Measurements on FeCl2 (hexagonal, R-3m) find an ordered moment of 4.4 μB (for Fe, neutron diffraction). Measurements on FeCl2 (phase not stated) find a saturation magnetisation of 0.758 T (single crystal, along c, 1.3 K, field-induced saturation of a metamagnet). When FeCl2 [P-6m2] is calculated with r2SCAN+rVV10, the maximum magnetic moment on an individual atom is 3.56 μB, the μ<sub>0M</sub> is 0.00 T and the energetic preference for ferromagnetism over the lowest-lying alternative ordering is -1.3 meV per magnetic atom. We ran r²SCAN on Au<sub>2</sub>Hf [I4/mmm] and found that its maximum magnetic moment on an individual atom is 0.09 μB, its μ<sub>0M</sub> is 0.04 T, its unsigned degree of spin polarisation at E<sub>F</sub> is 27 % and its energetic preference for ferromagnetism over the lowest-lying alternative ordering is 4 meV per magnetic atom. We ran r2SCAN+rVV10 on TcBr<sub>3</sub> [C2/c] and found that its maximum magnetic moment on an individual atom is 1.54 μB, its μ<sub>0M</sub> is 0.23 T and its energetic preference for ferromagnetism over the lowest-lying alternative ordering is 16 meV per magnetic atom. We ran r²SCAN on Mg2VO3 [C2/m] (remark: the magnetic order is undecided) and found that its maximum magnetic moment on an individual atom is 2.11 μB and its energetic preference for ferromagnetism over the lowest-lying alternative ordering is -296 meV per magnetic atom. We ran r²SCAN on Ir<sub>2</sub>YK<sub>3</sub>O<sub>9</sub> [P6<sub>3</sub>/mmc] and found that its maximum magnetic moment on an individual atom is 0.96 μB and its μ<sub>0M</sub> is 0.00 T. When MnCl2 [P-3m1] is calculated with GGA-PBE, the maximum magnetic moment on an individual atom is 4.32 μB, the μ<sub>0M</sub> is 0.43 T and the energetic preference for ferromagnetism over the lowest-lying alternative ordering is -61 meV per magnetic atom. When K<sub>3</sub>NiO<sub>4</sub> [P-1] is calculated with r2SCAN+U (remark: the magnetic order is undecided), the maximum magnetic moment on an individual atom is 0.49 μB, the μ<sub>0M</sub> is 0.09 T, the unsigned degree of spin polarisation at E<sub>F</sub> is 100 % and the energetic preference for ferromagnetism over the lowest-lying alternative ordering is 2.1 meV per magnetic atom. We ran GGA-PBE on FeCoB4 [P21/m] and found that its maximum magnetic moment on an individual atom is 0.28 μB, its μ<sub>0M</sub> is 0.16 T, its unsigned degree of spin polarisation at E<sub>F</sub> is 24 % and its energetic preference for ferromagnetism over the lowest-lying alternative ordering is 2 meV per magnetic atom. We ran r2SCAN+U on Co<sub>3</sub>NiBeO<sub>8</sub> [R3m] and found that its maximum magnetic moment on an individual atom is 1.00 μB, its μ<sub>0M</sub> is 0.00 T and its energetic preference for ferromagnetism over the lowest-lying alternative ordering is -25 meV per magnetic atom. When V<sub>2</sub>O<sub>3</sub>F<sub>3</sub> [P1] is calculated with r2SCAN+U (remark: the magnetic order is undecided), the maximum magnetic moment on an individual atom is 0.72 μB, the μ<sub>0M</sub> is 0.09 T and the energetic preference for ferromagnetism over the lowest-lying alternative ordering is 1 meV per magnetic atom. We ran r²SCAN on Gd2Rh6B [Fm-3m] and found that its maximum magnetic moment on an individual atom is 7.02 μB, its μ<sub>0M</sub> is 1.20 T, its unsigned degree of spin polarisation at E<sub>F</sub> is 7 % and its energetic preference for ferromagnetism over the lowest-lying alternative ordering is 1 meV per magnetic atom. When CrAlLi<sub>2</sub>O<sub>4</sub> [P2/c] is calculated with r2SCAN+U, the maximum magnetic moment on an individual atom is 2.41 μB, the μ<sub>0M</sub> is 0.00 T and the energetic preference for ferromagnetism over the lowest-lying alternative ordering is -43 meV per magnetic atom. In experiments on FePO4 (Pnma), the ordered moment is 4.15 μB (for Fe, at 2 K, by neutron diffraction, on a powder). When FePO<sub>4</sub> [I-43d] is calculated with r2SCAN+U, the maximum magnetic moment on an individual atom is 3.86 μB, the μ<sub>0M</sub> is 0.00 T and the energetic preference for ferromagnetism over the lowest-lying alternative ordering is -20 meV per magnetic atom. We ran r²SCAN on AlCu<sub>4</sub>Ti<sub>2</sub> [R-3m] and found that its maximum magnetic moment on an individual atom is 0.51 μB, its μ<sub>0M</sub> is 0.00 T, its unsigned degree of spin polarisation at E<sub>F</sub> is 0.0 % and its energetic preference for ferromagnetism over the lowest-lying alternative ordering is -11 meV per magnetic atom. When CrTl<sub>3</sub>BrCl<sub>4</sub> [I4/mcm] is calculated with r2SCAN+U+rVV10, the maximum magnetic moment on an individual atom is 3.33 μB, the μ<sub>0M</sub> is 0.00 T and the energetic preference for ferromagnetism over the lowest-lying alternative ordering is -3 meV per magnetic atom. When Ca2CoNi3 [R-3m] is calculated with r²SCAN, the maximum magnetic moment on an individual atom is 1.72 μB, the μ<sub>0M</sub> is 0.27 T, the unsigned degree of spin polarisation at E<sub>F</sub> is 36 % and the energetic preference for ferromagnetism over the lowest-lying alternative ordering is 90 meV per magnetic atom.